Calculated properties

DFT-PBEsol gives Y2SnSe4 (C2/m) a calculated electronic band gap of 0.61 eV.
r2SCAN+D3(BJ)-ATM gives Zn$_4$InGaO$_7$ (zinc indium gallium oxide) (P6$_3$/mmc, #194) (+2% uniaxial strain parallel to [1$\bar{1}$00]) a calculated electronic band gap of 1.50 eV. Measurements on Zn4InGaO7 (amorphous) find an optical gap of 2.85 eV (298 K, nominal target composition, film Zn content differs, Tauc plot).
DFT-PBEsol gives ordered AlP$_{0.25}$Sb$_{0.75}$ (P3m1, #156) (remark: doubtful: the gap is so narrow that the bands may be crossed or inverted) a calculated electronic band gap of 0.14 eV.
DFT (r2SCAN) predicts that VZrTaO$_6$ (vanadium zirconium tantalum oxide) (P4$_2$nm, #102) (in the unit cell of VRuTaO$_6$) has a calculated electronic band gap of 0.48 eV.
hybrid DFT (HSE06) gives ordered In$_{0.75}$Al$_{0.25}$P (Pmm2, #25) a calculated electronic band gap of 1.92 eV. Experiment gives In0.75Al0.25P (alloy, P63mc) a band gap of 2.05 eV (nanostructure, 300 K, cathodoluminescence).
TM gives ordered TaW$_{0.5}$Mo$_{0.5}$N$_2$ (Pmm2, #25) a calculated electronic band gap of 0.00 eV.
hybrid DFT (HSE06) gives cubic TiAl$_3$ (+1% biaxial (001) strain at constant perpendicular cell length) a calculated electronic band gap of 0.00 eV. In experiments on unstrained TiAl3 (phase not stated), the band gap is 0 eV (metallic, no gap).
hybrid DFT (HSE06) predicts that 3R-CuAlO$_2$ (+2% uniaxial strain parallel to [0001]) has a calculated electronic band gap of 3.28 eV.
hybrid DFT (HSE06) gives Sc2S3 (P21/m) a calculated electronic band gap of 2.40 eV. When Sc2S3 (Fddd) is measured, the band gap is 2.8 eV.
hybrid DFT (HSE06) gives Ca$_3$GeO (Imma, #74) a calculated electronic band gap of 0.62 eV. Measurements on it find an optical gap of 0.8 eV (from a Tauc plot for a direct gap, at room temperature, by diffuse reflectance, on a pressed powder).
DFT (r2SCAN) gives Hf$_2$GaSb$_3$ (hafnium gallium antimonide) (P$\bar{4}$m2, #115) (in the unit cell of Hf$_2$SnSb$_3$) a calculated electronic band gap of 0.00 eV.
GW (G0W0 from PBEsol) gives wurtzite GaN (P63mc) a calculated electronic band gap of 3.13 eV. Experiment gives GaN (P63mc) a band gap of 3.45 eV (298 K, direct).